Simulation summary

Q: What does DFT-HSE06 give for Ge3P5 (space group C2/m) (temperature: 300)?
A: The phonon thermal conductivity in the direction of highest conductivity at 300 K from HSE06 Boltzmann transport calculations is 48.40 W/(m·K), the average lattice thermal conductivity without isotope scattering at 300 K from the Boltzmann transport equation using HSE06 is 23.88 W/(m·K), the Γ_4ph/Γ_total of heat-carrying modes (300 K, BTE, HSE06) is 13.0 %, the phonon mean-free-path at a normalised accumulated thermal conductivity of 0.5 at 300 K (Peierls–Boltzmann equation, HSE06) is 124.2 nm, the lattice contribution to the a-axis thermal conductivity at 300 K (HSE06 + BTE) is 8.85 W/(m·K) and the κ_lat along the b axis at 300 K from the phonon Boltzmann equation in HSE06 is 48.40 W/(m·K).

Q: What does DFT-r2SCAN give for a (10-2)-oriented surface of Bi1 Fe1 O6 Sr1 Ti1 (space group Pc, #7)?
A: The specific surface energy is 0.94 J/m².

Task: estimate the DFT-PBEsol result for titanium tin carbide MAX phase (space group P6_3/mmc, #194).
Answer: K0 149 GPa
Experiment gives it a bulk modulus of 152 GPa (211 MAX phase, hexagonal, powder, 300 K, high-pressure synchrotron XRD in DAC).

Task: estimate the DFT-r2SCAN result for HgZn2Al3 (space group P-3m1).
Answer: average volume per atom 16.8 Å³/atom

Task: estimate the DFT-r2SCAN result for Cu1 In1 S1 Se1 (space group Pmm2, #25) (temperature: 300).
Answer: κL along c at 300 K (r2SCAN-BTE) 6.72 W/(m·K)

Q: What does DD-RSH-CAM with spin-orbit coupling give for Ag1 Al3 O12 Si3 Tl2 (space group Cc, #9)?
A: The computed energy gap is 6.81 eV.

Q: What does DFT-r2SCAN give for C2 Ta3 (space group R-3c, #167)?
A: The ΔEf is -0.64 eV/atom.

Task: estimate the DD-RSH-CAM with spin-orbit coupling result for Br5 Na2 Sb1 (space group C2, #5).
Answer: computed energy gap 2.79 eV

Q: What does DFT-r2SCAN give for La1 N2 O4 Sr1 Ta1 Zr1 (space group P2_1, #4)?
A: The average volume per atom is 13.6 Å³/atom.

Q: What does DFT-r2SCAN give for Al6 O12 Te1 (space group R-3, #148)?
A: The net magnetization is 0.00 μB/atom.

Q: What does DFT-r2SCAN give for Cu1 O2 Pd1 (space group Pmmm, #47)?
A: The average volume per atom is 11.7 Å³/atom.

Q: What does DFT-HSE06 give for Ga4 N4 O1 Zn1 (space group Imm2, #44)?
A: The computed energy gap is 1.71 eV.

Task: estimate the r2SCAN+U result for copper titanate (CuTiO3) (space group Cc, #9).
Answer: density 5.15 g/cm^3 and ΔE vs. competing phases 77 meV atom⁻¹

Q: What does DFT-r2SCAN give for NaAlO2 (space group P63/mmc) (temperature: 300, grain: 2)?
A: The κL along c at 300 K (r2SCAN-BTE) is 13.16 W/(m·K).

Q: What does r2SCAN+U give for Cs2 Mg3 O16 W4 (space group I-42d, #122)?
A: The average volume per atom is 19.1 Å³/atom.

Task: estimate the DFT-HSE06 result for Ba1 Te3 Zr1 (space group Pnma, #62).
Answer: computed minimum direct band gap 0.34 eV